Simulation summary

Compound & Symmetry & Method & Volume per atom [Å³/atom] & measured \\
\hline
LaAgCoGe2 & I-4m2 & MACE-MPA-0 (machine-learned potential) & 19.3 & - \\
lanthanum oxyiodide (LaOI) & P4/nmm & LDA & 25.1 & volume 26.12 Å³/atom (diffraction) \\
ordered Ta0.5Nb0.5N & Imm2 & PBEsol & 10.6 & - \\
MnSSe & P2/m & rev-vdW-DF2 & 18.5 & - \\
SnGeO4 & I41md & rigid-ion Morse (force field) & 10.7 & - \\
indium(III) fluoride (InF3) & R-3c & PET-OMat-S (machine-learned potential) & 16.2 & volume 15.19 Å³/atom (diffraction) \\
AgAl & P2/m & PBE & 17.0 & AgAl (R-3m): volume 17.18 Å³/atom (diffraction) \\
InPb & R-3m & PET-MAD-S 1.6 (machine-learned potential) & 28.8 & - \\
Ge2ScSb3Se4Te4 & C222 & PBE & 29.4 & - \\
Cd8S4Se3Te & Pm & PET-OMAD-S (machine-learned potential) & 27.1 & - \\
γ-ferrous orthosilicate & - & LDA & 9.4 & volume 9.98 Å³/atom (296 K, diffraction) \\
ZrNiSi2 & Pmn21 & MACE-MPA-0 (machine-learned potential) & 14.3 & - \\